Computed values

| formula | space group | case | lab value | method | remark | result |
|---|---|---|---|---|---|---|
| VLuO4 | C2/c | Se_V center, 1-in-4 replacement | VLuO4 (I41/amd): optical gap 3.76 eV (at an unstated temperature, by optical absorption, on a single crystal) | r2SCAN0 | - | calculated widest gap near the Fermi level 3.233 eV; calculated gap between filled and empty levels 3.233 eV; net spin moment of the cell 1 μB; largest spin moment on one atom 0.278 μB |
| Cu2SiS3 | Fdd2 | (010) slab, 11.0 Å thick | - | HSE | - | electron affinity 3.92 eV |
| ScCu2Al3 | P6/mmm | - | - | AM05 | - | density of states within about 0.4 eV of the Fermi level 0.319 states/eV per atom |
| BiAuPd4Mg2 | R-3m | - | - | GGA-PBEsol | - | formation energy -0.48 eV/atom |
| Nb3B4 | Immm | (010) surface, 8.2 Å film | Nb3B4 (Immm): work function 3.88 eV (extrapolated to 0 K from linear high-temperature dependence) | GGA-PBEsol | - | work function 4.42 eV |
| Ta2O5 | Cmmm | Ir_Ta center, 1-in-8 replacement | - | r2SCAN+D3(BJ) | doubtful: differences from other cells or methods may come from unequal k-meshes, smearings or other settings | largest spin moment on one atom 0.823 μB |
| Pd2ZrSb | P63/mmc | (10-10) slab, 11.5 Å thick | - | GGA-PBEsol | - | surface energy 1.74 J/m2 |
| FeSbTe | Pnma | - | - | HSE | not the ground state; doubtful: it relaxed to a cell whose proportions differ from the given one's by over 8% | magnetic moment 1.00 μB/atom |
| VTi2Ge2 | P4/mbm | (101) slab, 10.8 Å thick | - | HSE | doubtful: it includes the strain energy of another functional's geometry | surface energy 2.24 J/m2 |
| Ru7Zr4Ge6 | Im-3m | V_Ru^0 center (12-fold site), 34-site supercell | - | r²SCAN | - | mean outward shift of the defect site's first shell of neighbours -0.026 Å; largest shift of a host atom 0.093 Å |
| Al6Ni3Co2Rh | Amm2 | - | - | r²SCAN | - | density of states within about 0.4 eV of the Fermi level 0.477 states/eV per atom |
| InCu8Mg3 | Cm | Mn_Cu center (site 1 of 4), 1-in-24 replacement | - | HISS | - | density of states within about 0.4 eV of the Fermi level 0.314 states/eV per atom; spin polarisation near the Fermi level -0.85 %; largest spin moment on one atom 4.287 μB |
| Ga2BaGe2 | Cmcm | (100) slab, 8.8 Å thick | - | r²SCAN | - | mean distance to the nearest neighbour 2.658 Å; distance between the film's outermost nuclei 6.750 Å; shortest distance between two atoms 2.417 Å |
| TlMoOI4 | P1 | - | - | HISS | not the ground state; doubtful | calculated widest gap near the Fermi level 1.332 eV; calculated gap between filled and empty levels 1.332 eV |
| Mo4AlSi3Ge4 | Imm2 | - | - | GGA-PBEsol | - | volume 14.2 Å³/atom |
| hexagonal SrNiO3 | P63/mmc | - | - | r²SCAN | - | electron effective mass 1.37 m_e |